| Compound | Symmetry | Case | Functional | Remark | Cell volume per atom [A^3/atom] | measured |
|---|---|---|---|---|---|---|
| CsCl-type RbCl | - | - | PET-OMat-S (machine-learned potential) | - | 32 | RbCl (Fm-3m): volume 35.60 Å³/atom (diffraction) |
| Bi2 Ga1 In1 O6 | #164 | - | LDA | - | 15 | - |
| S1 Se4 Sn5 | #166 | ε_biax = -0.5% in the (0001) plane | PBEsol | - | 26 | - |
| 4H-Ag | - | - | PW91 | - | 18 | volume 18.04 Å³/atom (diffraction) |
| O6 Pb2 Ti1 Zr1 | #25 | - | r²SCAN | - | 14 | - |
| Cl3 F3 Y2 | #187 | - | PBEsol | doubtful | 17 | - |
| C2 Hf3 | #194 | - | PBEsol | - | 15 | - |
| Ca3 O4 Ta1 | #221 | - | r²SCAN | - | 13 | - |
| Cd1 Mg1 Te2 | #122 | - | LDA | - | 33 | - |
| orthorhombic CuSe | - | +2.25% uniaxial strain parallel to [001] | r²SCAN | - | 20 | unstrained CuSe (P63/mmc): volume 19.31 Å³/atom (diffraction) |
| Zn3WN4 | Pmn21 | -3.6% biaxial strain in the (100) plane | PET-OMat-S (machine-learned potential) | - | 12 | - |
| Al1 Sb1 | #63 | - | r2SCAN+D3(BJ)+SOC | - | 24 | Al1 Sb1 (F-43m): volume 28.86 Å³/atom (diffraction) |
| Al1 Co2 Rh1 | #71 | - | PBEsol | - | 12 | - |
| Ca1 O1 | - | pressurized to 12 GPa | rigid-ion Morse (force field) | - | 13 | Ca1 O1 (Fm-3m) at ambient pressure: volume 13.91 Å³/atom (diffraction) |
| MnFeNi6 | Fm-3m | -2.25% biaxial strain in the (001) plane | PBEsol | - | 10 | - |
| C5 Ge1 Si6 | #157 | - | PET-OMat-S (machine-learned potential) | - | 12 | - |
| WSnS4 | Imma | +1% uniaxial strain along [010] | PET-OMat-S (machine-learned potential) | - | 24 | - |
| Fe1 O3 S1 Sc2 | #187 | NM calculation | PBEsol | - | 14 | - |
| Ag3 Li3 Sn2 | #25 | - | PBE | - | 18 | - |
| N1 Nb1 | #225 | - | rVV10 | - | 11 | volume 10.57 Å³/atom (diffraction) |
| Mg4 Se1 Te3 | #156 | - | PW91 | - | 33 | - |
| Co3NiCu4 | C2 | -0.5% biaxial strain in the (100) plane | MACE-MPA-0 (machine-learned potential) | - | 11 | - |
| Cu2 La1 | #191 | pressurized to 4.5 GPa | PBEsol | - | 19 | Cu2 La1 (P6/mmm) at ambient pressure: volume 20.76 Å³/atom (diffraction) |
| Pd2 S1 Se3 | #4 | -0.5% uniaxial strain parallel to [010] | rev-vdW-DF2 | - | 21 | - |
| Pt2 Ru3 | #139 | ε_biax = -0.8% in the (001) plane | SevenNet-l3i5 (machine-learned potential) | - | 15 | - |
| WSSe | R3m | at 2 GPa | LDA | - | 18 | - |
| 2H-GaAs | - | - | PW91 | - | 24 | GaAs (F-43m): volume 22.59 Å³/atom (diffraction) |
| willemite-II Si₃N₄ | #220 | - | PBE+D3(BJ) | - | 10 | Si3N4 (P63/m): volume 10.39 Å³/atom (150 K, diffraction) |
| Mo7 N8 Ru1 | #164 | ε_biax = -0.5% in the (0001) plane | PET-OMAD-S (machine-learned potential) | - | 10 | - |
| Ag1 La3 | #194 | pressurized to 2 GPa | PET-MAD-S 1.6 (machine-learned potential) | doubtful: it relaxed to a cell whose proportions differ from the given one's by over 8% | 28 | - |
| O2 Sn1 | #152 | - | PBE | - | 18 | O2 Sn1 (P42/mnm): volume 11.91 Å³/atom (diffraction) |
| As1 Ga1 N1 Sb1 | #160 | - | PBE | - | 22 | - |